Simulation summary

Crystal  Space group  System  experiment  Functional  Remark  Result
monoclinic CuBiTe  C2/c  -  -  DFT (LDA)  -  formation enthalpy 0.09 eV/atom
double perovskite Cs2AgAsCl6  Fm-3m  -  -  DFT-PBEsol  -  lowest zone-center optical phonon frequency (negative if imaginary) 47.48 cm-1; average ε$_∞$ 5.332; directionally averaged long-wavelength refractive index 2.309; extraordinary minus ordinary refractive index 0.000
orthorhombic W$_3$MoS$_8$  Imm2  -  -  r2SCAN+D3(BJ)  -  hole effective mass m$_h$* harmonically averaged over directions 0.670 m_e
rhombohedral Zr$_3$TaMo$_8$  R3m  -  -  SevenNet-0 (machine-learned potential)  -  modulus of rigidity (Hill average) 29.69 GPa; VRH-averaged elastic modulus E 84.85 GPa; stiffness matrix element C11 243.1 GPa; stiffness matrix element C12 179.9 GPa; stiffness matrix element C13 174.9 GPa; stiffness matrix element C33 242.5 GPa
monoclinic BeCuGaSe$_3$  Cm  Cm ordered phase, 57% dissimilar pairs  -  DFT (r2SCAN)  -  theoretical E$_{gap}$ 0.16 eV
tetragonal Mg$_5$Zr$_3$  I4/mmm  under biaxial strain of -4.5% in the (001) plane  -  MS-PBEl  -  electronic density of states near the Fermi level (within about 0.2 eV) 0.875 states/eV per atom; energy difference ΔE with respect to the unstrained lattice 19.82 meV atom⁻¹; mean in-plane stress (negative in compression) -3.930 GPa
tetragonal Fe$_7$Pt$_2$Co$_5$  P4/mmm  -  -  TASK  -  electronic density of states near the Fermi level (within about 0.4 eV) 0.436 states/eV per atom; spin polarisation near the Fermi level -46.09 %; highest spin magnetic moment among all atomic sites 3.228 μB
Hf3Pb  Pm-3n  -  -  DFT (r2SCAN)  -  crystal density 13.97 g/cm^3; avg. NN distance r$_{NN}$ 2.888 angstrom; cell parameter a 5.610 angstrom; Pb-site bond length averaged over the 12 nearest neighbours 3.136 angstrom
tetragonal PbHgSe$_2$  I-42d  with the lattice vectors of CdHgSe$_2$  -  hybrid DFT (HSE06)  -  theoretical minimum direct band gap 1.776 eV
orthorhombic Y$_4$CdAuZn$_2$  Pmm2  under biaxial strain of +0.75% in the (100) plane  -  vdW-DF-cx  -  theoretical E$_{gap}$ 0.00 eV
tetragonal La$_2$Y$_4$Li$_5$Cd  I4/mmm  -  -  DFT (r2SCAN)  -  crystal density 3.967 g/cm^3; avg. NN distance r$_{NN}$ 3.262 angstrom; cell parameter a 5.290 angstrom; c lattice constant 23.35 angstrom; Cd-site bond length averaged over the 8 nearest neighbours 3.229 angstrom
NaP3O8  C2/m  -1% uniaxial strain along [001]  -  G0W0+BSE  -  binding energy of the first direct exciton 1.496 eV; n at 589 nm including e–h interaction 1.599
half-Heusler ZrNiSn  F-43m  -  shear modulus = 75.1 GPa (half-Heusler, isotropic polycrystal, printed as c44, RUS), Young's modulus = 241.1 GPa (half-Heusler, polycrystal, hot-pressed, nanoindentation)  WC  -  modulus of rigidity (Hill average) 79.42 GPa; VRH-averaged elastic modulus E 199.2 GPa; stiffness matrix element C11 257.4 GPa; stiffness matrix element C12 73.60 GPa; stiffness matrix element C44 72.03 GPa
orthorhombic Ba$_2$Bi$_2$O$_5$  Ima2  -  -  SCAN  -  hole effective mass m$_h$* harmonically averaged over directions 0.308 m_e
tetragonal Ga$_2$CS  I-42d  -  -  DFT-PBEsol  -  formation enthalpy -0.19 eV/atom
trigonal Mg$_3$Nb$_6$O$_{11}$  P-3m1  under biaxial strain of -1.5% in the (0001) plane  unstrained Mg3Nb6O11 (P-3m1): a = 6.042, c = 7.466 Å (single crystal, single-crystal X-ray diffraction)  hybrid DFT (HSE06)  -  cell parameter a 5.933 angstrom; c lattice constant 7.523 angstrom; crystal density 5.838 g/cm^3; avg. NN distance r$_{NN}$ 2.023 angstrom; shortest O–X distance (X in the first shell) 1.960 angstrom; longest O bond length in the first coordination shell 2.199 angstrom
tetragonal Ta$_2$MnIn  P4/mmm  -  -  DFT (r2SCAN)  -  cell volume per atom 17.0 Å³ per atom
trigonal CdZn$_2$Se$_3$  P3m1  -  -  DFT (LDA)  -  cell volume per atom 23.9 Å³ per atom
LuScSb  I4/mmm  -  -  SCAN+rVV10  -  electronic density of states near the Fermi level (within about 0.2 eV) 1.105 states/eV per atom
monoclinic AgHg$_2$InS$_4$  Cm  -  -  DFT-PBEsol  -  power reflection coefficient at 589 nm 27.15 %; index of refraction at 589 nm 3.046; extinction coefficient at 589 nm 0.596; index of refraction at 193 nm 2.138; extinction coefficient at 193 nm 1.678
tetragonal Na$_2$AlH$_5$  P4/mmm  under biaxial strain of +2.4% in the (110) plane  -  hybrid DFT (HSE06)  -  ε$_⊥$ (normal to the (110) plane) -2.317 %
triclinic selenium monosulfide  P1  under biaxial strain of +2% in the (001) plane  -  DFT (LDA)  doubtful  hole effective mass m$_h$* harmonically averaged over directions 0.910 m_e
rhombohedral Cr$_2$Hf$_2$C$_3$  R3m  under biaxial strain of +1% in the (10-10) plane  -  DFT (r2SCAN)  doubtful: the average over energy may be far from the value at the Fermi level itself, and can even change the other way  electronic density of states near the Fermi level (within about 0.2 eV) 0.251 states/eV per atom
FePb2TaO6  I4/m  -  -  DFT-PBEsol  not the ground state  crystal density 9.825 g/cm^3; avg. NN distance r$_{NN}$ 2.119 angstrom; cell parameter a 5.603 angstrom; c lattice constant 8.045 angstrom; Fe-site bond length averaged over the 6 nearest neighbours 2.023 angstrom
Zr4Pt4SnGeSi2  Pm  -  -  DFT-PBEsol  -  cell volume per atom 19.4 Å³ per atom
NaNbSe2  P-6m2  -  NaNbSe2 (P63/mmc): volume = 20.10 Å³/atom (diffraction)  MACE-MPA-0 (machine-learned potential)  -  cell volume per atom 21.0 Å³ per atom
Ba3CaHf2O8  P-3m1  -  -  DFT (r2SCAN)  doubtful  hole effective mass m$_h$* harmonically averaged over directions 1.884 m_e
HgCr2O4  I41/amd  -2% biaxial strain in the (100) plane  -  GW (G0W0 from r2SCAN)  -  theoretical minimum direct band gap 2.090 eV
C14H18Br2N2Pd  P-1  at 4 GPa  -  r2SCAN+D3(BJ)  doubtful  average electron effective mass 3.45 m_e
monoclinic MnGeO$_4$  C2/m  -  -  rVV10  -  compression modulus 75 GPa
monoclinic Fr$_3$CuAg$_2$Bi$_2$  C2/m  -  -  DFT-PBEsol  -  hole effective mass m$_h$* harmonically averaged over directions 0.523 m_e; modulus of rigidity (Hill average) 5.76 GPa; VRH-averaged elastic modulus E 15.49 GPa; Poisson's ratio (Voigt–Reuss–Hill average) 0.345; polycrystalline longitudinal sound velocity 1.794 km s⁻¹
trigonal Pu$_2$O$_2$Te  P-3m1  -  -  DFT (LDA)  doubtful  electronic density of states near the Fermi level (within about 0.2 eV) 1.923 states/eV per atom; spin polarisation near the Fermi level 98.61 %